DFT results

TM run on MgRh₃B (space group No. 38) finished: volume per atom = 13.1 Å3/atom
r²SCAN run on La₄N₂S₂Se (space group No. 12) finished: volume per atom = 26.0 Å3/atom
r²SCAN run on ZnSnAsSb (space group No. 9) finished: volume per atom = 28.3 Å3/atom
HSE06+D3(BJ) run on NiSe₂ (nickel diselenide) (space group No. 164) finished: volume per atom = 16.8 Å3/atom; vs lab value: NiSe2 (Pa-3): volume 17.65 Å³/atom (diffraction)
LDA run on Ag₂HgGeTe₄ (space group No. 82), -1.5% biaxial strain parallel to (001) finished: volume per atom = 30.1 Å3/atom
MACE-MPA-0 (machine-learned potential) run on Ba₂AgCuAs₂ (space group No. 187) finished: volume per atom = 27.1 Å3/atom
PET-OMAD-S+D3(BJ) (machine-learned potential) run on Sc2GaAlN4 (space group P4/mmm), at 3 GPa finished: volume per atom = 9.8 Å3/atom
HISS run on AuCuAl₂Te₄ (space group No. 121) finished: volume per atom = 28.5 Å3/atom
GGA-PBEsol run on NaAgTe (space group No. 67) finished: volume per atom = 30.6 Å3/atom
GGA-PBEsol run on SrPbF6 (space group R-3) (remark: doubtful) finished: volume per atom = 21.5 Å3/atom; vs lab value: SrPbF6 (P42/mmc): volume 15.20 Å³/atom (diffraction)
PET-OMat-S (machine-learned potential) run on ScBC (space group No. 194) finished: volume per atom = 9.0 Å3/atom
HSE06 run on anti-ThCr2Si2-type La₂BiO₂ finished: volume per atom = 23.6 Å3/atom
WC run on LaAuZn2Sn (space group I4mm) finished: volume per atom = 21.6 Å3/atom
SevenNet-0 (machine-learned potential) run on BaLaTe2 (space group R-3m), -1% biaxial strain in the (0001) plane finished: volume per atom = 39.1 Å3/atom
GGA-PBEsol run on V₄As₂CN (space group No. 164) finished: volume per atom = 11.4 Å3/atom
GGA-PBEsol run on LiScPtSi (space group No. 216), +2% biaxial strain parallel to (001) finished: volume per atom = 14.7 Å3/atom
MACE-MPA-0 (machine-learned potential) run on RhCu₃ (space group No. 187) finished: volume per atom = 12.8 Å3/atom
r²SCAN+D3(BJ) run on MgScB₄ (space group No. 51), 2/2 SL finished: volume per atom = 9.7 Å3/atom
PET-MAD-S 1.6 (machine-learned potential) run on AgTeF₆ (space group No. 225), +0.8% biaxial strain parallel to (111) finished: volume per atom = 20.1 Å3/atom
HISS run on tetragonal WO3 (space group P4/ncc) finished: volume per atom = 13.5 Å3/atom; vs lab value: volume 13.74 Å³/atom (diffraction)
optB88-vdW run on LaAuGa₆ (space group No. 123), under 5 GPa finished: volume per atom = 19.1 Å3/atom
r²SCAN+SOC run on NaCl-type gallium monotelluride finished: volume per atom = 25.3 Å3/atom; vs lab value: GaTe (C2/m): volume 29.94 Å³/atom (diffraction)
HSE06+D3(BJ) run on HgGaBr₄ (space group No. 2) finished: volume per atom = 30.4 Å3/atom
r²SCAN+rVV10 run on PbSi₂Ge₃ (space group No. 44) finished: volume per atom = 24.1 Å3/atom
GGA-PBEsol run on CdIn₂SeTe₃ (space group No. 1) finished: volume per atom = 33.0 Å3/atom
GGA-PBEsol run on LiO (space group P-62m) finished: volume per atom = 8.0 Å3/atom; vs lab value: LiO (P63/mmc): volume 8.37 Å³/atom (diffraction)
PET-OMat-S (machine-learned potential) run on Sr2CuAgAl4Si2 (space group C2) finished: volume per atom = 20.3 Å3/atom
r²SCAN run on Ba2ZrHfO6 (space group Fm-3m) finished: volume per atom = 14.7 Å3/atom
r²SCAN+D3(BJ) run on LiSc₂TaO₆ (space group No. 146), +2.25% biaxial strain parallel to (0001) finished: volume per atom = 11.7 Å3/atom
optPBE-vdW run on TiNb₂Al₉ (space group No. 69), under 2.5 GPa finished: volume per atom = 15.8 Å3/atom
OFR2 run on Ti₂C (dititanium carbide) (space group No. 164) finished: volume per atom = 13.1 Å3/atom
HISS run on MgTiIrRh (space group No. 216) finished: volume per atom = 14.2 Å3/atom